When trigonal CdAuLaAs2 (#156) is calculated with HSE06, the compression modulus is 49 GPa.
When monoclinic Pd2Sr2TeSeO12 (#5) is calculated with HSE03, the theoretical minimum direct band gap is 3.238 eV and the direction-averaged hole mass mh (harmonic mean) is 2.827 m0.
We ran HSE06 on trigonal In3AsSb2 (#164) (P-3m1 ordering, 17% unlike pairs) (remark: doubtful: it includes the strain energy of another functional's geometry) and found that its E_f is 0.0 eV atom⁻¹.
As measured, FePt (P4/mmm) has a net moment of 1.7 μB/atom. When L10 FePt (P4/mmm) is calculated with r2SCAN+SOC, the net magnetization is 1.8 μB per atom.
When rhombohedral Zr2LaNaO6 (#146) is calculated with HSE06, the theoretical minimum direct band gap is 5.636 eV.
Measurements on HfN (Fm-3m) find a bulk modulus of 260 GPa. When HfN (P63/mmc) (started as NiAs type) is calculated with GGA-PBEsol, the compression modulus is 265 GPa.
We ran HSE06 on rhombohedral Mg2SrAs2O8 (#148) and found that its theoretical E_gap is 5.6 eV.
We ran GGA-PBEsol on tetragonal Ru6AgPt (#123) (remark: without LO-TO splitting) and found that its highest-frequency Γ mode without LO–TO splitting is 229 1/cm.